According to r2SCAN, half-Heusler LiInSn has a net magnetization of 0.00 Bohr magnetons per atom.
In the lab, LiCoO2 (R-3m) shows a formation enthalpy of -678.1 kJ/mol (powder, 298 K, high-temperature oxide melt drop solution calorimetry). According to r2SCAN, LiCoO2 (Fd-3m) has a formation energy from the elements of -1.75 eV atom⁻¹.
According to r2SCAN, NH4SnI5 (P-42m) has a net magnetization of 0.00 Bohr magnetons per atom.
At the r2SCAN level, Ba5O(O2)4 (I4mm) shows a net magnetization of 0.00 Bohr magnetons per atom.
According to r2SCAN, Lu1 Ni1 P1 (Pnma, no. 62) has a net magnetization of 0.00 Bohr magnetons per atom.
According to r2SCAN, MgMn2Ni4Al (P4/mmm) has a V/N of 12.5 Å^3/atom.
According to r2SCAN, B8 Gd1 Y1 (Cmmm, no. 65) has a bulk modulus of 182 GPa.
At the PBE level, B1 Rb1 S3 (P21/c, no. 14) shows a theoretical density of 2.55 g/cm^3, a ΔE vs. competing phases of 5 meV per atom and a cohesive energy Ec of 3.97 eV atom⁻¹.
At the r2SCAN level, In1 Sr1 Zn1 (P63/mmc, no. 194) shows a theoretical density of 5.39 g/cm^3, a ΔE vs. competing phases of 30 meV per atom, a cohesive energy Ec of 2.31 eV atom⁻¹ and a N(EF) of 0.51 per eV per atom.
At the r2SCAN+rVV10 level, Ag1 Bi2 Na5 (I-42d, no. 122) shows a V/N of 25.3 Å^3/atom.
According to r2SCAN+rVV10, CsRhO2 (P63/mmc) has a V/N of 14.6 Å^3/atom.
According to r2SCAN, Rb2NaRuBr6 (P-3m1) has a V/N of 33.4 Å^3/atom.